DFT results

With DFT-PBEsol, we obtain for Ba₄SrTe₅ in R3̄m, no. 166 a formation energy per atom of -1.8 eV atom⁻¹.
With DFT-PBEsol, we obtain for an ultrathin sheet of CdO₆Sn₅ (biaxial strain ε_∥ = +1.6%) an energy difference ΔE with respect to the unstrained lattice of 2.754 meV/atom and an average in-plane stress (tensile positive) of 0.875 N/m.
With rev-vdW-DF2+U+SOC, we obtain for NpCo2Ge2 in I4/mmm a net spin moment of 0.0 Bohr magnetons per atom.
Calculations on B19 MoRh in Pmma, no. 51 (+1.2% uniaxial deformation along [100]) with PET-MAD-S 1.6 (machine-learned potential) yield a V/N of 15 A^3/atom.
With AM05, we obtain for Cs₂HfNa₂S₄ in C222, no. 21 a formation energy per atom of -1.4 eV atom⁻¹.
Calculations on MoV₄ in R3̄m, no. 166 with PET-OMat-S (machine-learned potential) (remark: without LO-TO splitting) yield an ω_max(Γ) of 246 cm⁻¹.
Calculations on Mo₃Ta₄W₂ in P3̄m1, no. 164 with DFT-r2SCAN yield a unit-cell edge length a of 4.544 Å, a unit cell dimension c of 8.385 Å, a density of 15.28 g/cc and a mean NN distance of 2.738 Å.
Calculations on CuSb in P2₁/m, no. 11 (at 8 GPa) with optB88-vdW yield a calculated E_g of 0.0 eV.
Calculations on K2NiF4-type Ca₂GeO₄ (under biaxial strain of +1.5% in the (100) plane, other dimensions fixed) with DFT-HSE06 yield a lowest photon energy hν with α ≥ 10 μm⁻¹ of 6.224 eV, an optical reflectivity at a wavelength of 589 nm of 8.693 %, an index of refraction n for 589 nm light of 1.836, a k at 589 nm of 0.000, an index of refraction n for 193 nm light of 2.193 and a k at 193 nm of 0.190.
Calculations on Bi₂GeS₄ in I4̄m2, no. 119 with DFT-PBEsol yield a formation energy per atom of -0.3 eV atom⁻¹.
With DFT-PBEsol, we obtain for Ag₂Au₂BaSe₈Sn₂Sr in P2, no. 3 (-2% (001) biaxial strain) an energy difference ΔE with respect to the unstrained lattice of 2.267 meV/atom and an average in-plane normal stress (+ tensile, − compressive) of -0.671 GPa.
With DFT-PBEsol, we obtain for SiGe4 in R-3m (+1% biaxial strain in the (11-20) plane) an energy difference ΔE with respect to the unstrained lattice of 2.122 meV/atom and an average in-plane normal stress (+ tensile, − compressive) of 1.639 GPa.
Calculations on As₄Pt₄Y₃ in Immm, no. 71 with WC (remark: doubtful: it includes the strain energy of another functional's geometry) yield a formation energy per atom of -1.0 eV atom⁻¹.
With SCAN, we obtain for La₂O₇Zr₂ pyrochlore (+2% (001) biaxial strain) a calculated E_g of 4.4 eV.
Calculations on Ge₃SiTa₂ in C2, no. 5 with DFT (LDA) yield a calculated E_g of 0.0 eV. Experiment gives TaGe1.5Si0.5 (alloy) a band gap of 0 eV (metallic, no gap).
With PET-OMat-S (machine-learned potential), we obtain for In₃SiY₃ in Imm2, no. 44 a bulk modulus K of 57 GPa.
With DFT-PBEsol, we obtain for Bi₂HoIO₄ in P4/mmm, no. 123 a unit-cell edge length a of 3.890 Å, a unit cell dimension c of 9.494 Å, a density of 8.944 g/cc and a mean NN distance of 2.421 Å. Measurements on Bi2HoIO4 (P4/mmm) find a = 3.897, c = 9.559 Å (diffraction).
With PET-OMAD-S (machine-learned potential), we obtain for Mg4In4Al in Cm a G_H of 8.47 GPa, a Young's modulus (Voigt–Reuss–Hill average) of 23.89 GPa, a ν_VRH of 0.410, a polycrystalline P-wave velocity of 3.387 km s⁻¹, an isotropic aggregate V_S of 1.322 km s⁻¹ and a Θ_D (elastic) of 158.7 K.
Calculations on Cs2InH5 in P4/mmm (+1% uniaxial strain along [110]) with HSE06+BSE yield a binding energy of the lowest zero-momentum exciton of 0.593 eV.
Calculations on Sr2HfIrO6 in C2/m with MACE-MPA-0 (machine-learned potential) yield a formation energy per atom of -2.7 eV atom⁻¹.
With DFT-r2SCAN, we obtain for Ni₄O₈Zn in R3̄m, no. 166 a unit-cell edge length a of 5.654 Å, a unit cell dimension c of 14.78 Å, a density of 5.212 g/cc and a mean NN distance of 1.901 Å.
Calculations on Pt4Ni in I4/mmm with DFT-HSE06 (remark: doubtful) yield a net spin moment of 0.6 Bohr magnetons per atom.
Calculations on K₃O₄Rh in I4/mmm, no. 139 with MACE-MPA-0 (machine-learned potential) yield an elastic stiffness constant C44 of 8.22 GPa, a ν_VRH of 0.302, a polycrystalline P-wave velocity of 4.215 km s⁻¹, an isotropic aggregate V_S of 2.245 km s⁻¹ and a Θ_D (elastic) of 282.4 K.
With DFT-r2SCAN, we obtain for Cu₂In₃Ti₃ in P6̄2m, no. 189 (-0.8% (0001) biaxial strain) a net spin moment of 0.1 Bohr magnetons per atom.
Calculations on Cd₅PbS₄Se₂ in P3m1, no. 156 with PBE0 yield a calculated lowest direct band-gap energy E_dir of 2.278 eV.
Calculations on Pd₃Sn in Fm3̄m, no. 225 with LAK yield an average DOS within approximately ±0.2 eV of the Fermi level of 0.418 states/eV per atom and an average v_F of 8.556 10⁵ m/s.
With DFT-HSE06, we obtain for rhombohedral Lu₆MoO₁₂ (-1% uniaxial deformation along [0001]) a calculated lowest direct band-gap energy E_dir of 3.456 eV.
Calculations on BrCN in P4/nmm, no. 129 with optB88-vdW yield a calculated lowest direct band-gap energy E_dir of 5.214 eV.
Calculations on Ba₂O₆PbZr in P4/mmm, no. 123 with MACE-MPA-0 (machine-learned potential) yield an elastic stiffness constant C44 of 57.91 GPa, a ν_VRH of 0.270, a polycrystalline P-wave velocity of 5.428 km s⁻¹, an isotropic aggregate V_S of 3.048 km s⁻¹ and a Θ_D (elastic) of 401.4 K.
Calculations on InN₂Sc in P3m1, no. 156 (uniaxial [0001] strain of -3.6%, laterally clamped) with DFT-r2SCAN yield a mean NN distance of 2.108 Å, a shortest N nearest-neighbour distance of 2.071 Å and a maximum distance from N to its first-shell neighbors of 2.228 Å.
Calculations on Zr3Ir2PdGaAl2 in Amm2 with PET-MAD-S 1.6 (machine-learned potential) yield a lowest optical phonon frequency at Γ (imaginary shown as negative) of 107.6 cm⁻¹.
Calculations on AgH₄C₂N₃Se₂ in P2₁/c, no. 14 with GW (G0W0@PBEsol) yield a calculated E_g of 3.3 eV.